Calculated properties

Er2TeO6 [P42/mnm]
functional: hybrid DFT (HSE06)
formation enthalpy: -2.60 eV/atom

Nb2Te [C2/m]
functional: DFT (r2SCAN)
ρ_calc: 8.33 g cm⁻³
energy relative to competing phases: 33 meV/atom
cohesive energy per atom: 5.36 eV/atom
Fermi-level density of states: 0.46 per eV per atom

pentamagnesium digallide [Ibam]
functional: r²SCAN, for the best-conducting or the mean polarisation
remark: above a zero of ε1 at 0.96 eV that is too damped to count
lowest plasmon resonance energy (max-conductivity or avg. polarization): 12.50 eV

Ca3ZnO4 [P4/mmm]
functional: r²SCAN+rVV10
modulus of elasticity in shear: 82 GPa
modulus of elasticity in tension: 202 GPa

CdGa4Sb4S [R3m]
functional: Boltzmann equation in r²SCAN+rVV10
off-diagonal share of the lattice thermal conductivity at 300 K from r2SCAN Boltzmann transport: 0.67 %
lattice thermal conductivity anisotropy ratio κ_max/κ_min at 300 K (BTE, r2SCAN): 1.51
lowest directional κL at 300 K (r2SCAN+vdW): 9.49 W/mK
r2SCAN Boltzmann-equation mean phonon linewidth relative to frequency at 300 K: 0.80 %
isotropic average of the lattice thermal conductivity tensor at 300 K (Boltzmann transport, r2SCAN meta-GGA): 12.70 W/mK

rhombohedral β-copper(I) thiocyanate
functional: r²SCAN+rVV10
bulk modulus B: 57 GPa

NaCl·H2O [Pmma], element: Cl, hole: whole
functional: r²SCAN, with a whole hole
position of the first maximum in the first derivative of the full-core-hole Cl K-edge XAS spectrum: 2825.3 eV
energy of the first absorption maximum at the chlorine K edge in the full-core-hole (FCH) approximation: 2827.9 eV
σ_abs at the first Cl K-edge XAS peak (FCH): 0.130 Mb
energy of the strongest Cl K-edge peak (full core hole): 2827.9 eV

AgCdAlTe3 [Cm]
functional: r²SCAN+rVV10
ρ_calc: 5.49 g cm⁻³
energy relative to competing phases: 19 meV/atom
cohesive energy per atom: 3.03 eV/atom

CaGe3Se4 [Pm], (110) surface plane
functional: DFT (r2SCAN)
surface energy σ: 0.28 J m-2

Fe5Cu4 [I4/mmm]
functional: r²SCAN+DMFT at 600 K with a fixed double counting, paramagnetic, with an assumed rate for phonons
dc resistivity ρ at T = 600 K (DMFT): 106 uOhm cm
paramagnetic DMFT Seebeck coefficient at 600 K: -7 uV/K

ZnAlPS [R3m]
functional: AMSET without the carriers' screening of phonons (r²SCAN's bands fitted to HSE06's, with spin-orbit coupling)
μn at 600 K from AMSET: 51 cm²/Vs
maximum n-type power factor at 600 K (AMSET): 17.7 μW/(cm K²)
AMSET-predicted Seebeck coefficient α at 600 K for 10¹⁹ cm⁻³ electron doping: -356 uV/K
peak dimensionless figure of merit for electron carriers at 600 K with an assumed phonon thermal conductivity κph: 0.64
AMSET electron mobility along the second-best axis at 600 K: 54 cm²/Vs
Fröhlich scattering rate for electrons in the pristine material at 600 K: 84.7 per ps

MAX-phase Zr2InN
functional: r²SCAN, with independent particles
k (film, λ = 365 nm): 2.40
Re(ñ) of the film at 365 nm: 2.17

V3B4 [Immm]
functional: DFT (r2SCAN)
r2SCAN square-wire resistivity ρ (w = 8 nm, T = 300 K, any SOC correction included): 18.4 uOhm cm
r2SCAN Drude scattering time τ of electrons at 300 K, including any SOC correction: 19.5 fs
Ziman resistivity ρe-ph at T = 77 K (r²SCAN plus SOC correction, if any): 0.37 uOhm cm
ħω_p (r2SCAN, incl. any SOC correction): 4.97 eV
d ln ρe-ph/dT at T = 300 K (r2SCAN, SOC-corrected where applicable): 0.493 % per K
r2SCAN electrical resistivity anisotropy ratio (max/min, including any SOC correction): 1.31

zincblende zinc telluride
functional: DFT (r2SCAN)
ρ_calc: 5.61 g cm⁻³
energy relative to competing phases: -402 meV/atom
cohesive energy per atom: 2.44 eV/atom
measured: density 5.51 g/cm³ (cubic, 298 K), cohesive energy 106.3 kcal/mol, or 2.305 eV per atom

Tc2Al [I4/mmm]
functional: phonons alone in r²SCAN, at 300 K
electron MFP at 300 K (r²SCAN, incl. SOC correction if any): 9.7 nm
intrinsic (phonon-limited) resistivity ρ at 300 K: 14.26 uOhm cm

CdI2-type GeI2 [P-3m1]
functional: G0W0 from r²SCAN
fast impact-ionisation onset E_onset (electrons, G0W0): 5.41 eV
one-shot GW band gap adopted for the impact-ionization rate calculation: 2.86 eV
onset of fast hole impact ionization (II) in one-shot GW: 7.0 eV
electron lifetime τ(Ec + 15 eV) from G_0W_0: 0.48 fs
measured: band gap 2.59 eV (optical measurement)